| formula | space group | system | method | remark | electron affinity [eV] | measured |
|---|---|---|---|---|---|---|
| lithium indium sulfide | - | (11-20)-cut slab, thickness ≈ 8 Å, indices referred to the ordered cell | r2SCAN | - | 3.72 | - |
| brookite titania | Pbca | (010) face, 4.6 Å thick | r2SCAN | - | 4.61 | TiO2 (phase not stated): electron affinity = 4.1 eV (from conduction band minimum versus vacuum) |
| magnesium germanium nitride | P3m1 | (11-20) face, 8.0 Å thick | PBEsol | - | 4.10 | - |
| BiSbSeTe2 | R3m | 2D slab, 3-layer stack | r2SCAN+D4 | doubtful | 4.35 | - |
| In4Se3S | Cm | 2D slab, layer count 1 | PBEsol+D3 | doubtful | 4.43 | - |
| Sr2HfZrN4 | C2/m | (010) face, 6.7 Å thick | PBEsol | - | 1.74 | - |
| B1 calcium telluride | - | (001) face, 12.6 Å thick | WC | - | 2.76 | CaTe (Fm-3m): electron affinity = 3.53 eV (temperature dependence of conductivity and thermionic emission) |
| In2TeSe | Cm | 2D slab, layer count 1 | PBE+D3(BJ) | doubtful | 4.13 | - |